| Crystal | Space group | System | Functional | Result | experimental value |
|---|---|---|---|---|---|
| PdTeSe | #14 | uniaxial [001] strain of +1.6% | LDA | DOS within ~0.4 eV of E_F 0.578 states/eV per atom | - |
| InTe | - | sheet | SCAN | ionization potential 5.62 eV | - |
| TiSi2GeO8 | #2 | external pressure of 8 GPa | r2SCAN | a 4.312 Å; cell length b 5.092 Å; c-axis length 5.102 Å; ρ_calc 4.919 g/cc; mean distance to the closest neighbouring atom 1.781 Å; minimum distance from Si to its nearest neighbors 1.740 Å | - |
| PtAs2 | #205 | - | PBEsol | cell volume per atom 17.8 Å³ per atom | volume = 17.70 Å³/atom (diffraction) |